Computed values

Hf2Sn (I4/mcm), (101) surface by r2SCAN → WF 3.65 eV
ZnHfO₃ (R3c) by HSE06 → theoretical Eg 5.34 eV
CaNi₂Si₃ (I4/mmm) by r2SCAN → D_calc 4.37 g/cm³, energy above the convex hull of competing phases 70 meV/atom, E_coh 4.74 eV atom⁻¹, DOS at EF 0.43 per eV per atom
1T-PtSe2 (P-3m1) by r²SCAN+rVV10 → volume per atom 21.2 Å³ per atom; vs experiment: volume = 20.18 Å³/atom (diffraction)